| crystal | symmetry | case | theory | remark | V/N [Å³/atom] | observed |
|---|---|---|---|---|---|---|
| TaV2CN2 | Amm2 | biaxial ε∥ = -0.8%, (001) plane | DFT (r2SCAN) | - | 9 | - |
| Pb3Ti2SnO9 | Cm | -3% uniaxial strain along [001] | DFT (PBE) | - | 14 | - |
| Pb2SnCd2S5 | R3m | - | DFT (PBEsol) | - | 23 | - |
| KFe2As2 | I4/mmm | - | SCAN | doubtful: it relaxed to a cell whose proportions differ from the given one's by over 8% | 19 | - |
| ordered Sn0.5Ge0.5S0.5Te0.5 | Cm | -1% uniaxial strain parallel to [010] | DFT (PBE) | - | 27 | - |
| AlB5P6 | P-62m | at 4 gigapascals | GFN1-xTB (tight binding) | - | 15 | - |
| Zr2CN | P4/mmm | biaxial ε∥ = -1.5%, (100) plane | PET-MAD-S 1.6 (machine-learned potential) | - | 12 | - |
| rock-salt titanium mononitride | Fm-3m | -0.75% uniaxial strain parallel to [110] | DFT (PBE) | - | 10 | unstrained TiN (Fm-3m): volume 9.51 Å³/atom (diffraction) |